crystal & space group & system & method & remark & magnetic moment per atom [μB per atom] & experiment \\
\hline
TiWS2Te2 & P-6m2 & -2% uniaxial strain along [11-20] & optB88-vdW & doubtful: the cells may be in different spin or electronic states, so their differences needn't come from the stated change & 0.0 & - \\
CuGdOSe & #129 & +2.25% uniaxial strain along [100], other dimensions held & hybrid DFT (HSE06) & - & 1.8 & - \\
Mn3Ge4S3Se4 & R3m & - & DFT-PBEsol & not the ground state & 1.0 & - \\
PtNiBr$_{6}$ & #148 & - & SOGGA & not the ground state & 0.2 & - \\
Pd$_{5}$Co & #189 & +1.5% biaxial strain in the (10-10) plane & hybrid DFT (HSE06) & doubtful: the cells may be in different spin or electronic states, so their differences needn't come from the stated change & 0.7 & - \\
CeRbS$_{2}$ & #166 & - & hybrid DFT (HSE06) & - & 0.2 & - \\
NiCN$_{2}$ & #166 & - & hybrid DFT (HSE06) & - & 0.0 & - \\
AuNi & #129 & - & rMS-RPBEl & - & 0.3 & - \\
CaReF6 & R-3 & -2% biaxial strain in the (11-20) plane & DFT (LDA) & - & 0.4 & - \\
Ag$_{2}$PtCo$_{3}$Sc$_{2}$ & #69 & - & DFT (r2SCAN) & - & 0.4 & - \\
AuIrFe$_{2}$ & #12 & - & DFT-PBEsol & - & 1.6 & - \\
Cu$_{2}$NiMn & #139 & on the lattice of MnPtCu2 & DFT (LDA) & - & 1.1 & - \\
CuGeF6 & P-1 & -0.5% biaxial strain in the (001) plane & hybrid DFT (HSE06) & - & 0.1 & - \\
Au$_{3}$MnS$_{4}$ & #121 & - & hybrid DFT (HSE06) & - & 0.4 & - \\
theta-MnN & - & +3% uniaxial strain along [110], other dimensions held & EV93 & - & 0.0 & - \\
CoFeTiSi & #216 & on the lattice of CrFeCoSi & hybrid DFT (HSE06) & - & 0.2 & unstrained CoFeTiSi (F-43m): saturation moment per atom = 0.3108 μB (magnetometry) \\